Computed values

We ran PBE on cubic ZnMgSc4S8 (space group F-43m) (remark: doubtful: it includes the strain energy of another functional's geometry) and found that its energy relative to the composition-weighted average of Sc2ZnS4 and Sc2MgS4 in their Fd-3m forms is 2.446 meV atom⁻¹.
When Cs2Pb2Cl3I2Br (space group Pmmm) is calculated with MACE-MPA-0 (machine-learned potential), the atomic volume is 43.7 Å³/atom.
When the neutral V_Ta defect in orthorhombic Al3AgTaTi (space group Amm2) (36-atom cell) is calculated with PBE, the avg. 1NN radial relaxation around the defect (+ outward, − inward) is -0.055 Å and the maximum atomic displacement in the host lattice is 0.134 Å.
When a sheet of rhombohedral MoSTe (space group R3m) (3 layers) is calculated with WC (remark: doubtful), the work function is 3.50 eV.
We ran PBE on the (110) surface of Fe2Co3Al (space group P4/mmm) (8.1 Å film) (remark: doubtful) and found that its mean density of states in a window of roughly ±0.2 eV centred on E_F is 0.622 states/eV per atom and its spin polarization near E_F is -30.53 %.
When the Cl_O defect in sinoite (disilicon dinitride oxide) (1 in 6) is calculated with SevenNet-0 (machine-learned potential), the substitution energy E_sub is 3.80 eV.
When zinc-blende aluminum phosphide is calculated with PBEsol, the average high-frequency dielectric constant is 8.320, the mean long-wavelength refractive index is 2.884 and the double refraction (n_e − n_o) is 0.000. In the lab, it shows an electronic permittivity of 7.54 and a refractive index of 3 (zincblende, 298 K).
We ran PBEsol on the (001) facet of tetragonal AuHf2 (space group I4/mmm) (11.6 Å film) and found that its specific surface energy is 2.91 J/m².
We ran MACE-MPA-0 (machine-learned potential) on rhombohedral MoWB4 (space group R3m) and found that its compression modulus is 342 GPa.
We ran LDA on a (110) film of PtAu (about 8 Å thick, with Li for the outermost Au) and found that its mean density of states in a window of roughly ±0.2 eV centred on E_F is 0.502 states/eV per atom.
When the neutral V_N defect (site 3 of 4) in orthorhombic Mo2TaN3 (space group Pmm2) (24-atom cell, from the pure elements) is calculated with PBE, the E_form is 1.34 eV.
When the (11-20) facet of trigonal lithium aluminum disulfide (space group P3m1) (9.4 Å film) is calculated with PET-MAD-S 1.6 (machine-learned potential), the specific surface energy is 0.34 J/m².
When a neutral Se vacancy in Ga4TeSeS2 (space group R3m) (32-atom cell) is calculated with PBE+D3(BJ), the avg. 1NN radial relaxation around the defect (+ outward, − inward) is -0.188 Å and the maximum atomic displacement in the host lattice is 0.194 Å.
When orthorhombic W3SiGe5 (space group Fmm2) is calculated with MACE-MPA-0 (machine-learned potential), the min. optical phonon freq. at Γ (imag. as negative) is 88.42 cm-1.
We ran r²SCAN on monoclinic InGa3N4 (space group Cm) and found that its mean bond length at the In site for 4-fold coordination is 2.110 Å.
We ran PET-MAD-S 1.6 (machine-learned potential) on the (11-20) facet of trigonal Bi2Mg2Ca (space group P-3m1) (7.1 Å film) and found that its specific surface energy is 0.65 J/m².
When the (11-20) surface of w-BN (space group P63mc) (7.7 Å film) is calculated with LDA, the ionization energy is 6.94 eV.
When SiGe3O8 (space group P1) is calculated with PBEsol, the average high-frequency dielectric constant is 2.315 and the mean long-wavelength refractive index is 1.522.
When monoclinic In2MoWAs2 (space group C2/m) is calculated with PBEsol, the mean density of states in a window of roughly ±0.2 eV centred on E_F is 0.712 states/eV per atom.
We ran LDA on the (110) surface of Si2CGe (space group I-42d) (8.8 Å film) and found that its ionization energy is 4.99 eV.
We ran LDA on a neutral Ga vacancy in chalcopyrite CuGaSe2 (space group I-42d) (32-atom cell, from the pure elements) (remark: doubtful: it includes the strain energy of another functional's geometry) and found that its E_form is 2.85 eV.
When the (010) facet of monoclinic SnIn3 (space group Cm) (11.0 Å film) is calculated with r2SCAN+D3(BJ)+SOC (remark: doubtful: it includes the strain energy of another functional's geometry), the specific surface energy is 0.41 J/m².
We ran r²SCAN on monoclinic SnSi3O8 (space group P2) (remark: doubtful) and found that its harmonic average of the effective mass of holes over crystal directions is 1.419 mₑ.
We ran LDA on the (11-20) facet of rhombohedral Al2MgN2 (space group R-3m) (4.5 Å film) and found that its ionization energy is 3.91 eV.